scheelite-type YVO4, +2% strain along [001], no Poisson relaxation
functional: GLLB-SC
calculated VBM–CBM gap: 4.58 eV
observed: unstrained YVO4 (zircon, I41/amd): band gap = 3.8 eV (single crystal, optical absorption and reflectance)

rubidium palladium oxide Rb2PdO2 [Cmc2_1, No. 36], fixed K2PdO2 cell
functional: LDA
calculated VBM–CBM gap: 1.25 eV

K3NaS4O10 [Pm, No. 6]
functional: r2SCAN
remark: doubtful: the cell and its end members may not have kept one structure
mixing enthalpy with respect to P21/m K2S2O5 and P21/m Na2S2O5: 4.804 meV atom⁻¹

silver gallium aluminum sulfide AgGa4AlS8 [P-42m, No. 111]
functional: HSE06
calculated min. direct gap: 2.617 eV

LaAu2Cu2 [I4/mmm]
functional: SOGGA
DOS near EF (about ±0.2 eV): 0.418 states/eV per atom

hcp Pb [P6_3/mmc, No. 194]
functional: PBEsol
volume per atom: 29.8 Å3/atom
observed: volume = 29.31 Å³/atom (diffraction)

YAgSSe [Cmm2, No. 35]
functional: PET-MAD-S 1.6 (machine-learned potential)
bulk elastic modulus: 62 GPa

ZrRh2Li [P4/mmm]
functional: SOGGA11
volume per atom: 14.9 Å3/atom

In3GaTe2SeS [Cm, No. 8]
functional: PET-OMAD-S+D3(BJ) (machine-learned potential)
volume per atom: 28.7 Å3/atom

strontium copper silver arsenide Sr3CuAg2As3 [R32, No. 155], P = 2 GPa
functional: PBEsol
remark: without LO-TO splitting
maximum zone-center phonon frequency (no LO-TO splitting): 237 cm-1

Rb2SeBr4 [I4/mmm]
functional: LDA
softest optical mode frequency at q = 0 (negative if unstable): 22.04 cm-1

Sn3S2Se4 [P-3m1, No. 164], (0001) in-plane biaxial strain of +1.5%
functional: rVV10
remark: doubtful: it relaxed to a cell whose proportions differ from the given one's by over 8%
volume per atom: 26.1 Å3/atom

indium gallium yttrium nitride InGaY2N4 [R3m, No. 160], under uniaxial strain of +2.4% in the [11-20] direction
functional: r2SCAN
softest optical mode frequency at q = 0 (negative if unstable): 39.23 cm-1

Au2AgSn [P4/mmm]
functional: PBEsol
DOS near EF (about ±0.2 eV): 0.276 states/eV per atom
average electron speed at the Fermi level: 10.12 10⁵ m/s
polycrystalline shear modulus in the Voigt-Reuss-Hill approximation: 23.91 GPa
aggregate Young's modulus Y (VRH): 67.11 GPa
C11: 123.2 GPa
C12: 110.8 GPa

Zn5S2Se3 [Imm2, No. 44], +2.4% strain along [010], no Poisson relaxation
functional: r2SCAN
avg. NN distance rNN: 2.390 Å
minimum distance from S to its nearest neighbors: 2.359 Å
maximum first-shell S–neighbour separation r_max: 2.374 Å

gallium tin iodide Ga2SnI6 [R3, No. 146]
functional: rVV10
E_form: -0.83 eV atom⁻¹

CClF3 [Cmc2_1, No. 36], P = 2 GPa
functional: HSE06+D3
calculated min. direct gap: 8.800 eV

O1-NiO2 [P-3m1, No. 164]
functional: LDA
calculated VBM–CBM gap: 0.64 eV

hafnium tantalum carbide Hf3TaC4 [Pmmm, No. 47]
functional: PET-OMAD-S (machine-learned potential)
E_form: -0.97 eV atom⁻¹

W2GaSi3 [P4mm]
functional: r2SCAN
a: 3.216 Å
lattice constant c: 8.038 Å
volumetric mass density: 10.42 g/cm³
avg. NN distance rNN: 2.610 Å

Ta2Ga5Co intermetallic [C222, No. 21]
functional: PBEsol
remark: doubtful: it relaxed to a cell whose proportions differ from the given one's by over 8%
bulk elastic modulus: 155 GPa

chalcopyrite-type ZnSnSb2, +1.5% (110) biaxial strain, out-of-plane dimension fixed
functional: HSE06
calculated min. direct gap: 0.277 eV
strain energy: 5.243 meV atom⁻¹
direction-averaged in-plane stress σip (positive for tension): 1.822 GPa
observed: unstrained ZnSnSb2 (I-42d): band gap = 0.4 eV

scandium gallium oxide Sc6Ga2O [Fm-3m, No. 225]
functional: r2SCAN
E_form: -1.06 eV atom⁻¹

potassium gold carbide KAuC2 [P4/mmm, No. 123]
functional: HSE06
a: 4.326 Å
lattice constant c: 5.207 Å
volumetric mass density: 4.432 g/cm³
avg. NN distance rNN: 1.895 Å